At the DFT-HSE06 level, ZrN (space group P63/mmc, hexagonal) (remark: doubtful: it includes the strain energy of another functional's geometry) shows an E_form of -1.86 eV atom⁻¹. In the lab, ZrN (B1, Fm-3m) shows a formation enthalpy of -365.5 kJ/mol.
At the DFT-r2SCAN level, MoRh6Sn (space group P4/mmm, tetragonal) (on the lattice of MoRh6Ga) shows an electrical resistivity at 300 K of 13.5 μΩ-cm.
At the DFT (LDA) level, Ge2Si (space group P3m1, trigonal) (-0.75% biaxial strain in the (0001) plane) shows a calculated E_g of 0.35 eV.
At the DFT-PBEsol level, Ir4Co (space group R-3m) shows a transverse acoustic velocity v_T in polycrystalline form of 3.272 km s⁻¹ and a Θ_D (elastic) of 454.4 K.
According to DFT-HSE06, Sc5In3N8 (space group Immm, orthorhombic) has an E_form of -1.17 eV atom⁻¹.
According to DFT-PBEsol, Pt2Pd2Cd (space group Immm, orthorhombic) has an incompressibility of 204 GPa.
According to DFT-r2SCAN, ScAl2Ga2N5 (space group R3m) has an a-axis lattice constant of 3.190 Å, a cell parameter along the c axis of 39.42 Å, a ρ of 4.423 g/cm³ and a mean nearest-neighbour distance of 1.932 Å.
At the MS-B86bl level, BaIrRh (space group Imma, orthorhombic) shows a DOS within ~0.2 eV of E_F of 1.115 states/eV per atom.
At the rVV10 level, AgH4MoNO4 (space group I-4) shows a cell volume per atom of 13.1 A^3/atom.
At the SCAN level, MgCd3O4 (space group P-43m, cubic) shows a calculated direct band gap of 0.809 eV.
At the PBEsol on HSE06 bands+SOC level, BaCa2P2 (space group P-3m1, trigonal) shows a spherically averaged electron mobility μ_n (300 K) of 38.48 cm² V⁻¹ s⁻¹, a μ_n (⊥ c, T = 300 K) of 41.62 cm² V⁻¹ s⁻¹ and an electron mobility (∥ c, 300 K) of 32.20 cm² V⁻¹ s⁻¹.
At the SOGGA11 level, V2GeSn (space group Pmm2, orthorhombic) shows a DOS within ~0.2 eV of E_F of 0.885 states/eV per atom.
At the DFT-HSE06 level, PbHOBr (space group P63mc, hexagonal) (remark: without LO-TO splitting) shows a maximum zone-center phonon frequency (no LO-TO splitting) of 3772 cm⁻¹.
According to DFT-PBEsol, MgCd2HgS4 (space group P3m1) has an incompressibility of 60 GPa.
At the DFT-PBEsol level, HfPb2SiO8 (space group I-4m2, tetragonal) shows a m_e* of 0.22 m0.
At the vdW-DF2 level, Rh3Zn (space group Pm-3m, cubic) shows an E_form of -0.15 eV atom⁻¹.
At the DFT-PBEsol level, TiNbCoAl5 (space group P4/mmm, tetragonal) shows an elastic tensor component C33 of 230.9 GPa, an elastic tensor component C44 of 96.04 GPa, a ν (Hill average) of 0.249, a polycrystalline longitudinal sound velocity of 7.197 km s⁻¹, a transverse acoustic velocity v_T in polycrystalline form of 4.162 km s⁻¹ and a Θ_D (elastic) of 559.7 K.
According to TM, Ti2N (space group P63/mmc, hexagonal) has a calculated E_g of 0.00 eV.
According to DFT-PBEsol, B6Si (space group R-3m, rhombohedral) has a lowest zone-centre optic mode frequency (negative when imaginary) of 186.5 cm⁻¹.
According to PET-OMat-S (machine-learned potential), Nb2Co (space group I4/mcm, tetragonal) has a lowest zone-centre optic mode frequency (negative when imaginary) of 134.1 cm⁻¹.
At the DFT-r2SCAN level, SrSnO3 (space group R-3c, rhombohedral) shows an orientationally averaged electronic relative permittivity ε_r,∞ of 3.964 and a long-wavelength refractive index n_∞ averaged over polarisation directions of 1.991.
At the AM05 level, NiP (space group Cmcm) shows a cell volume per atom of 11.7 A^3/atom. Experimentally, NiP (Pbca) has a volume of 12.72 Å³/atom (diffraction).
At the PET-OMat-S (machine-learned potential) level, Pd4InGaAl4 (space group C2/m, monoclinic) shows a Hill shear modulus of 46.87 GPa, a VRH-averaged elastic modulus E of 123.5 GPa, a largest normal-mode wavenumber at the simulation cell's Brillouin-zone center of 316.9 cm⁻¹, an energy of mixing ΔE_mix (reference states: Pd2GaAl2 and Pd2InAl2, both in space group P-3m1) of 3.727 meV per atom, a ν (Hill average) of 0.318 and a polycrystalline longitudinal sound velocity of 5.032 km s⁻¹.
According to DFT-r2SCAN, PdAu (space group P-3m1, trigonal) (remark: doubtful) has a ρ_ph(300 K) in the ab plane of 9.043 μΩ-cm. Experimentally, PdAu (alloy, Fm-3m) has a resistivity of 23.53 μΩ cm (293 K, recommended value from a critical evaluation of measurements).
According to DFT-PBEsol, PdInSb (space group Fmmm, orthorhombic) has a cell volume per atom of 20.6 A^3/atom.
According to r2SCAN+SOC, HfSc2Au (space group P4/mmm, tetragonal) has a cell volume per atom of 21.2 A^3/atom.
According to DFT-PBEsol, CdHg2ZnS4 (space group Cm, monoclinic) (-1.5% uniaxial strain along [100]) has an E(ε) − E(0) of 1.197 meV per atom and a σ (uniaxial, tension positive) of -1.085 GPa.
According to r2SCAN+rVV10, PdNiF6 (space group R-3, rhombohedral) (+0.75% shear strain between [0001] and [11-20]) has a net spin moment of 0.25 μ_B/atom. When unstrained PdNiF6 (LiSbF6 type, R-3) is measured, the saturation moment per atom is 0.177 μB (4.2 K, magnetization vs 1/H).
At the DFT-r2SCAN level, PdCu4 (space group I4/m) (+1.5% uniaxial strain along [001]) shows a cell volume per atom of 12.2 A^3/atom. Experimentally, unstrained PdCu4 (P42/m) has a volume of 12.44 Å³/atom (diffraction).
At the PET-OMat-S (machine-learned potential) level, Ca3In2As4 (space group C2/m, monoclinic) shows a Θ_D (elastic) of 242.4 K.
According to WC, Na2NiPd2Se4 (space group Fmmm, orthorhombic) (remark: doubtful: the gap is so narrow that the bands may be crossed or inverted) has a calculated E_g of 0.06 eV.
According to BEEF-vdW, InGaTe3 (space group Cmc21, orthorhombic) has a cell volume per atom of 35.4 A^3/atom.